Simulation summary

| formula | symmetry | case | method | remark | volume [Å³ per atom] | expt. |
|---|---|---|---|---|---|---|
| hafnium pentatelluride (HfTe₅) | Cmcm | -1% isotropic strain within the (010) plane | PBE+D3(BJ) | - | 31.2 | unstrained HfTe5 (Cmcm): volume 32.95 Å³/atom (diffraction) |
| vanadium(IV) oxide (VO₂) | Pmc2₁ | - | PBE | not the ground state | 11.0 | VO2 (P21/c): volume 9.84 Å³/atom (diffraction) |
| palladium (Pd) | - | +2% isotropic strain within the (001) plane | GFN1-xTB (tight binding) | - | 15.9 | unstrained Pd (Fm-3m): volume 14.71 Å³/atom (diffraction) |
| Mg₂CdZnO₄ | P3m1 | +3.6% isotropic strain within the (11-20) plane | LDA | - | 13.0 | - |
| AuSn2In2 | C222 | - | r2SCAN+D3(BJ) | - | 24.5 | - |
| zinc blende gallium(III) nitride | - | -2.4% isotropic strain within the (001) plane | Stillinger-Weber (force field) | - | 11.2 | unstrained GaN (P63mc): volume 11.52 Å³/atom (diffraction) |
| IrPtSi₂ | P2₁/m | - | PBE | - | 14.9 | - |
| HfZrRe2Si2 | Amm2 | - | PBE | - | 16.0 | - |
| ZrTaC2 | P-3m1 | - | PET-OMat-S (machine-learned potential) | - | 12.1 | - |
| cassiterite (stannic oxide) | - | - | PBE | - | 12.6 | volume 11.91 Å³/atom (diffraction) |
| LiAgO | F-43m | - | PBE | - | 13.2 | - |
| ScRuFe₂O₆ | R3 | - | SevenNet-l3i5 (machine-learned potential) | - | 11.3 | - |
| Ti₃C₂Si | P6₃/mmc | - | PET-OMat-S (machine-learned potential) | - | 12.1 | volume 11.96 Å³/atom (diffraction) |
| WMoO6 | Cmm2 | at 9 GPa | PBE | - | 13.6 | - |
| zirconium(IV) selenide (ZrSe₂) | P-3m1 | - | PBE+D3(BJ) | - | 24.3 | - |
| VHfTaC₃ | P-3m1 | P-3m1 site ordering, fraction of unlike pairs = 33% | PET-OMAD-S (machine-learned potential) | - | 10.6 | - |
| marcasite iron ditelluride | Pnnm | - | TPSS | - | 21.0 | volume 21.44 Å³/atom (diffraction) |
| AgCu₂Sn | Pm | - | LDA | - | 14.8 | - |
| BaAlBO₃F₂ | P-62c | - | PBEsol | - | 11.9 | BaAlBO3F2 (P63/m): volume 12.12 Å³/atom (diffraction) |
| Ge₅SiN₈ | F-43m | - | PET-OMat-S (machine-learned potential) | - | 9.9 | - |
| Li2IrFeO4 | R-3m | at 3 GPa | PBE | doubtful: the run may have ended in a false, metastable or unconverged electronic or spin state | 9.2 | - |
| InGa₃Se₃S | P3m1 | +2% isotropic strain within the (0001) plane | PET-OMat-S+D3(BJ) (machine-learned potential) | - | 25.6 | - |
| Nb₂Se₅ | I4/mmm | 6 GPa | PBEsol | - | 24.5 | - |
| TaW2CN2 | Amm2 | - | PET-OMat-S (machine-learned potential) | - | 10.7 | - |